With HSE06, we obtain for Cr₂Te₂BrI in Pmm2, orthorhombic (AFM, alternating (110) planes) a total magnetic moment per atom of 0.00 μB/atom. With HISS, we obtain for Cu2Sb-type AlMnGe in P4/nmm, tetragonal a total magnetic moment per atom of 1.09 μB/atom. In the lab, it shows a saturation moment per atom of 0.567 μB (Cu2Sb type). With HSE06, we obtain for BaEu2Cu6Al3 in C2/m (+3.6% biaxial strain in the (010) plane, other dimensions held) a total magnetic moment per atom of 1.26 μB/atom. Calculations on H4FeO2Br2 in C2/m (spins parallel) with LDA yield a total magnetic moment per atom of 0.44 μB/atom. Calculations on CrMn₂GeS₆ in R3, rhombohedral with r2SCAN yield a total magnetic moment per atom of 1.00 μB/atom. Calculations on Mn₂BaF₆ in P3̄1m, trigonal with LDA+U yield a total magnetic moment per atom of 1.11 μB/atom. With PBEsol, we obtain for FePd in Pm-3m (remark: not the ground state) a total magnetic moment per atom of 1.69 μB/atom. In the lab, Fe0.5Pd0.5 (alloy, Fm-3m) shows a saturation moment per atom of 1.586 μB. Calculations on TiNbCo5Ni in Pmm2 (on the lattice of TiNbCo5Al) with MS1 yield a total magnetic moment per atom of 0.47 μB/atom. With r2SCAN, we obtain for Ni₃Pt₂Pd₃ in R3m, rhombohedral (16 GPa) a total magnetic moment per atom of 0.52 μB/atom. Calculations on Bi₂Cr₂Ra in I4/mmm, tetragonal (+2% biaxial strain in (110), no Poisson relaxation) with HSE06 yield a total magnetic moment per atom of 0.00 μB/atom. With TM, we obtain for Mo4GaTe4Se4 in F-43m (remark: doubtful: the smearing may have much effect on the result) a total magnetic moment per atom of 0.07 μB/atom. With DD-r2SCANH, we obtain for MnK₂Cl₄Br₂ in I4/mmm, tetragonal (uniaxial strain ε = +2.4% along [001]) a total magnetic moment per atom of 0.33 μB/atom. Calculations on CaSb₂RuO₆ in R3, rhombohedral (uniaxial strain ε = -3% along [0001]) with OFR2 yield a total magnetic moment per atom of 0.20 μB/atom. With HSE03, we obtain for Pd₂Co₉Fe in P3m1, trigonal (fixed FeCo₉Ni₂ cell) (remark: doubtful: the cell isn't fully relaxed) a total magnetic moment per atom of 1.76 μB/atom. Calculations on TlMoBr₆ in Fm3̄m, cubic with r2SCAN yield a total magnetic moment per atom of 0.12 μB/atom. With HSE06, we obtain for In₂Pu in Cmmm, orthorhombic (+2.25% biaxial strain in (100), no Poisson relaxation) (remark: not the ground state) a total magnetic moment per atom of 0.00 μB/atom. With PBEsol, we obtain for TiMnO₃ in Pnma, orthorhombic (remark: not the ground state) a total magnetic moment per atom of 1.00 μB/atom. With rMS-RPBEl, we obtain for ordered Co₃Al₀.₅Ga₀.₅ in P4/mmm, tetragonal (+1.5% biaxial strain in (110), no Poisson relaxation) a total magnetic moment per atom of 1.11 μB/atom. Calculations on Cr₂Nb₂VN₅ in Imm2, orthorhombic with HSE06 yield a total magnetic moment per atom of 0.57 μB/atom. With r2SCAN+rVV10, we obtain for Fe6In2SnPb3 in Imm2 (remark: not the ground state) a total magnetic moment per atom of 1.23 μB/atom. With LDA (VWN), we obtain for Mn₂PdGaN in P4/mmm, tetragonal (remark: not the ground state) a total magnetic moment per atom of 0.79 μB/atom. With r2SCAN, we obtain for MnCr₂TaO₈ in Cm, monoclinic a total magnetic moment per atom of 0.67 μB/atom. Calculations on Cu₅Co in P2/m, monoclinic (fixed AlCu₅ cell) with optB88-vdW+SOC yield a total magnetic moment per atom of 0.20 μB/atom. With HISS, we obtain for PtCo₃Fe in P2₁/m, monoclinic ((001)-plane biaxial strain: +1.5%) (remark: doubtful: the cells may be in different spin or electronic states, so their differences needn't come from the stated change) a total magnetic moment per atom of 1.91 μB/atom.